First-principles data

crystal & space group & case & functional & cell volume per atom [Å³/atom] & observed \\
\hline
trimagnesium dinitride (Mg$_3$N$_2$) & R$\bar{3}$c, #167 & -0.5% axial strain in the [0001] direction & PET-MAD-S 1.6+D3(BJ) (machine-learned potential) & 12 & - \\
V$_4$Mn$_2$Ir$_5$Ru & I4/mmm, #139 & - & GGA-PBEsol & 14 & - \\
HfZrS$_4$ & P$\bar{3}$m1, #164 & superlattice period 1 + 1 & PET-OMat-S+D3(BJ) (machine-learned potential) & 22 & - \\
MgCd$_3$Zn$_2$Se$_6$ & P3m1, #156 & +1.6% isotropic strain within the (11$\bar{2}$0) plane & r²SCAN & 27 & - \\
Ga$_4$Te$_3$Se & P3m1, #156 & - & rVV10 & 30 & - \\
alpha-Bi2O3 & P21/c & +1.6% biaxial strain in the (001) plane & GGA-PBEsol & 17 & unstrained Bi2O3 (P21/c): volume 16.47 Å³/atom (diffraction) \\
Zr$_3$TiSe$_8$ & Cm, #8 & - & GGA-PBEsol & 22 & - \\
NbGe2 & I4/mmm & - & BEEF-vdW & 17 & - \\
Ni$_2$CrS$_4$ & I$\bar{4}$2m, #121 & - & vdW-DF-cx & 17 & - \\
ZrReS2Te2 & P3m1 & - & SCAN+rVV10 & 24 & - \\
lutetium orthoaluminate (LuAlO$_3$) & Pmc2$_1$, #26 & - & PET-OMat-S (machine-learned potential) & 11 & - \\
Hf$_4$Te$_3$Se & I4mm, #107 & - & r2SCAN+D3(BJ) & 24 & - \\
NbNi2Si3 & Cm & - & MACE-MPA-0 (machine-learned potential) & 14 & - \\
Ta$_2$Nb$_5$ & R$\bar{3}$m, #166 & - & MACE-MPA-0 (machine-learned potential) & 18 & - \\
BeZn$_2$STe$_2$ & P6$_3$mc, #186 & +3% isotropic strain within the (11$\bar{2}$0) plane & GGA-PBEsol & 24 & - \\
Mg2Zn3S4Te & R3m & +1.5% biaxial strain in the (0001) plane & LDA & 22 & - \\
Cd$_2$ZnSeS$_2$ & Cmc2$_1$, #36 & - & HISS & 24 & - \\
AgAu & Pmma, #51 & - & GGA-PBEsol & 17 & - \\
Sc$_4$Al$_3$GaO$_{12}$ & P$\bar{1}$, #2 & - & SevenNet-0 (machine-learned potential) & 10 & - \\
full-Heusler MnCo$_2$Si & - & +4.5% isotropic strain within the (110) plane & MACE-MPA-0 (machine-learned potential) & 12 & unstrained MnCo2Si (Fm-3m): volume 11.09 Å³/atom (diffraction) \\
8H-zinc(II) sulfide & - & at 12 GPa & PET-OMAD-S (machine-learned potential) & 17 & ZnS (8-layer polytype, P63mc) at ambient pressure: volume 19.71 Å³/atom (diffraction) \\
Nb$_2$Au & I4/mcm, #140 & - & GGA-PBEsol & 18 & - \\
BeCu$_2$SnSeS$_3$ & P1, #1 & at 20 GPa & rev-vdW-DF2 & 16 & - \\
Zn$_2$GeSiAs$_4$ & I$\bar{4}$, #82 & - & PET-OMAD-S+D3(BJ) (machine-learned potential) & 21 & - \\